1. orthorhombic HfRhSi2 in Pmn2_1, no. 31, in the unit cell of HfNiSi2: HSE12s calculated band gap 0.00 eV
2. Hf3Se4Te2 in C2/m, -1.5% biaxial strain in the (100) plane: HSE06+D3(BJ) calculated band gap 0.00 eV
3. Ag2HgGeSe4 in I-42m: HSE12 calculated band gap 0.85 eV
4. GeSn6C in P3m1, +1.2% biaxial strain in the (0001) plane: HSE06 calculated band gap 0.00 eV
5. orthorhombic SnO (stannous oxide) in Pmn2_1, no. 31: mBEEF calculated band gap 1.70 eV [measured: SnO (P4/nmm): band gap = 0.7 eV]
6. orthorhombic Cu2ZnGeS2Se2 in Fmm2, no. 42: B3LYP calculated band gap 1.27 eV [measured: Cu2ZnGeS2Se2 (alloy, I-4): band gap = 1.69 eV (film, external quantum efficiency edge)]
7. Ga3AlSb4 in P-43m, at 2 GPa: HSE06 calculated band gap 1.12 eV
8. orthorhombic W2InGaO8 in Imm2, no. 44, at p = 1.5 GPa: HSE12 calculated band gap 0.00 eV